First-principles data

ordered V$_6$Cd$_{0.5}$Hg$_{0.5}$Ge in Fm-3 by PBE => formation energy per atom -0.1 eV atom⁻¹
Mg2GeSnN4 in Pc by optB88-vdW (remark: doubtful: it includes the strain energy of another functional's geometry) => formation energy per atom -0.6 eV atom⁻¹
CsHO$_4$S in P2$_1$/c by PBEsol => formation energy per atom -1.7 eV atom⁻¹ [experiment: formation enthalpy -1158.1 kJ/mol, or -1.7147 eV/atom (298 K)]
ordered Ti$_2$CTe$_{1.5}$Se$_{0.5}$ in Amm2 by r2SCAN+rVV10 (remark: doubtful: it includes the strain energy of another functional's geometry) => formation energy per atom -0.7 eV atom⁻¹
In3GaTe2SeS in Cm by rev-vdW-DF2 => formation energy per atom -0.4 eV atom⁻¹
Br$_6$Cs$_2$Se in Fm-3m by r2SCAN => formation energy per atom -1.2 eV atom⁻¹
Zn4ZrP2As2 in P4/mmm by SevenNet-0 (machine-learned potential) => formation energy per atom -0.3 eV atom⁻¹
InGaSSe in R3m by MACE-MPA-0 (machine-learned potential) (remark: doubtful: it includes the strain energy of another functional's geometry) => formation energy per atom -0.5 eV atom⁻¹
ordered Sb$_2$S$_{1.5}$Te$_{1.5}$ in Cm, freestanding sheet, 1 monolayer by MACE-MPA-0+D3(BJ) (machine-learned potential) => formation energy per atom -0.1 eV atom⁻¹
AuSn$_2$ in Fm-3m by PBEsol => formation energy per atom -0.1 eV atom⁻¹ [experiment: AuSn2 (Pbca): formation enthalpy -42.5 kJ/mol (by solution calorimetry)]
O$_6$SnSr$_2$Ti in Fm-3m by RPBE (remark: doubtful: it includes the strain energy of another functional's geometry) => formation energy per atom -2.5 eV atom⁻¹
CSi$_7$ in Pm by MACE-MPA-0 (machine-learned potential) => formation energy per atom 0.2 eV atom⁻¹
Rh$_2$Ru$_5$ in C2/m by r2SCAN+SOC (remark: doubtful: it includes the strain energy of another functional's geometry) => formation energy per atom 0.1 eV atom⁻¹
ordered CsPbBr$_{1.5}$Cl$_{1.5}$ in Fmmm by r2SCAN => formation energy per atom -1.7 eV atom⁻¹
InGa3Se4 in Cm by PET-OMat-S+D3(BJ) (machine-learned potential) => formation energy per atom -0.5 eV atom⁻¹
As2Se3 in C2/m, sheet, 1 layer by PBE+D3(BJ) => formation energy per atom 0.0 eV atom⁻¹